luzonite (Cu₃AsS₄) (compare: mixture) was studied in RPBE against the same mixture, where its E_RPBE(compound) − E_RPBE(competing-phase mixture) equals 31 meV atom⁻¹.

Within DFT (r2SCAN), RbSmO₂ [R3̄m] (remark: 4f levels left out) is found to have a calculated E_g of 4.0 eV.

BeCN2 [R3m] was studied in DFT (r2SCAN), where its electronic dielectric permittivity ε_el (r2SCAN meta-GGA) equals 3.50.

Within a learned potential, on a structure that the potential relaxed and DFT didn't, Ga4Cr2O9 [C2/m] is found to have a mean atomic volume of the structure optimised with a machine-learned potential and not with DFT of 13.00 Å^3/atom, a MLFF formation energy E_form of the MLFF-optimised structure without DFT re-optimisation of -2.212 eV per atom and an energy relative to competing phases from a machine-learning potential, on a geometry optimized with the potential but not with DFT of 79 meV atom⁻¹.

Sc₂Ti₂CuP₄ [P6̄m2] was studied in DFT (r2SCAN), where its volume per atom equals 16 Å^3/atom.

Within hybrid DFT (HSE06), RbSb [P2₁2₁2₁] is found to have a calculated E_g of 1.1 eV. Experimentally, it has a band gap of 0.88 eV.

Within DFT (r2SCAN), CsCrP₂S₇ [C2] is found to have a magnetic moment per atom of 0.0 μ_B/atom.

Na₅LiO₃ [Amm2] was studied in DFT (PBE), where its volume per atom equals 13 Å^3/atom.

Within an independent-particle absorption spectrum (PBE, shifted to HSE06's gap), Ba3Tm4O9 [R3] (gap: HSE06, wavelength: 589, thickness: 500) is found to have an Abbe number of 39.3.

MnFeGe₂ [P2₁] was studied in DFT (r2SCAN), where its D_calc equals 7.81 g/cm^3, its signed distance to the hull of all other phases (positive above) equals 135 meV atom⁻¹, its atomisation energy per atom equals 3.90 eV per atom and its DOS(E_F) equals 0.46 per eV per atom.

Within r2SCAN+rVV10, YHTe [P6̄m2] is found to have a formation enthalpy of -1.4 eV per atom.

Within DFT (r2SCAN), Zr₂TcAl₃ [P6₃/mmc] is found to have a formation enthalpy of -0.6 eV per atom.

Ba₂CuScO₄ [P4/mmm] was studied in DFT (r2SCAN), where its volume per atom equals 17 Å^3/atom.

Within DFT (r2SCAN), schafarzikite-type NiSb₂O₄ is found to have a maximum on-site magnetic moment of 1.65 μ_B, a magnetisation μ_0M of 0.00 T and a FM stabilisation energy against the most favourable competing order of -11 meV per magnetic atom.

Within hybrid DFT (HSE06), NaLiCu₂Te₂ [P4/nmm] is found to have a magnetic moment per atom of 0.0 μ_B/atom.

RbTl₃Br₂Cl₂ [R3̄m] was studied in hybrid DFT (HSE06), where its calculated min. direct gap equals 3.61 eV.

Within DFT (r2SCAN), Cs₃Al₂F₉ [P6̄m2] is found to have a volume per atom of 36 Å^3/atom. Experiment gives Cs3Al2F9 (P63/mmc) a volume of 17.80 Å³/atom (295 K, diffraction).

Within DFT (r2SCAN), Pd₂CuAuBe [P4/nmm] is found to have a volume per atom of 13 Å^3/atom.

scheelite-type BaMoO4 [I41/a] was studied in G0W0 with the Bethe-Salpeter equation (from r2SCAN), where its calculated optical band gap (G0W0-BSE) equals 4.53 eV, its G0W0-BSE energy of the first direct exciton equals 4.53 eV and its calculated exciton binding energy included in the optical gap equals 2.08 eV. Experimentally, BaMoO4 (I41/a) has an optical gap of 4.3 eV (scheelite, powder, solid-state synthesis at 900 C, crystallite size 154 nm, UV-Vis absorption).

Within DFT (PBE), SrLaMg₂ [Fm3̄m] is found to have a bulk modulus B_0 of 27 GPa.

Within hybrid DFT (HSE06), Li₃CaF₅ [Cmcm] is found to have a calculated E_g of 9.4 eV.

Within DFT (r2SCAN), Sc₃Au₄Al₂ [Amm2] is found to have a magnetic moment per atom of 0.0 μ_B/atom.

AgMnCl₃ [Pm3̄m] was studied in r2SCAN+U+rVV10, where its volume per atom equals 23 Å^3/atom.

Within DFT (r2SCAN), KGdPt₄ [F4̄3m] is found to have a formation enthalpy of -0.7 eV per atom.

Within r2SCAN+rVV10, K₂W₃Mo₃Te₆ [P2₁/m] is found to have a volume per atom of 26 Å^3/atom.

TiP₂ [Pnma] was studied in r2SCAN, from the elastic constants, where its compressional wave speed in the polycrystal equals 7.86 km/s, its polycrystalline transverse sound velocity equals 4.73 km/s and its elastic Debye temperature equals 641 K.

YAs₂P₃ [P2₁/m] was studied in DFT (r2SCAN), where its D_calc equals 4.23 g/cm^3, its signed distance to the hull of all other phases (positive above) equals 35 meV atom⁻¹ and its atomisation energy per atom equals 3.94 eV per atom.

Within DFT (r2SCAN), Lu₃CdN [Pm3̄m] is found to have a bulk modulus B_0 of 100 GPa.

Cd₂As₃I [C2/c] was studied in r2SCAN+D4, where its formation enthalpy equals -0.3 eV per atom.

Fe₄(PO₄)₃(OH)₃ [C2/c] was studied in r2SCAN+U, where its maximum on-site magnetic moment equals 3.97 μ_B, its magnetisation μ_0M equals 0.00 T and its FM stabilisation energy against the most favourable competing order equals -54 meV per magnetic atom.

Within DFT (r2SCAN), Sr₂GeTcO₆ [P4/mmm] is found to have a volume per atom of 12 Å^3/atom.

BaO [Cmcm] was studied in r2SCANh, where its volume per atom equals 22 Å^3/atom.